Simulation summary

At the r²SCAN level, Au3Sm3Sb4(310) surface (I-43d) (remark: may be polar) shows a surface energy of 1.01 J/m².
According to HSE, Ta2SrBa3O9 (P6_3/mmc) has an energy of formation of -3.08 eV per atom.
At the r²SCAN level, HfSe (P-6m2) shows an elongation of the equilibrium shape of 1, a flatness of the equilibrium shape of 1.04, a share of the equilibrium shape on its main form of face of 50 %, a mean surface energy of the equilibrium shape of 1.45 J/m², a formation energy of a 5 nm particle of -1.115 eV per atom and a sphericity of the equilibrium shape of 0.98.
According to r2SCAN+U, perovskite-type VCdO3 has a net moment of 0.00 μB per atom.
At the r2SCAN+U level, Al2VO5 (Cmcm) (remark: the magnetic order is undecided) shows a largest atomic moment of 0.79 μB, a magnetisation of 0.15 T and a lead of parallel spins over the best other order of 0.0 meV per magnetic atom.
At the r²SCAN level, TbIrSi (Pnma) shows a volume of 18.0 Å³ per atom. Experiment gives it a volume of 17.88 Å³/atom (diffraction).
At the HSE level, SmHO (F-43m) (remark: 4f levels left out) shows a calculated band gap of 4.72 eV.
At the r2SCAN+rVV10 level, La5Te5S2(101) surface (C2/m) shows a work function of 3.86 eV.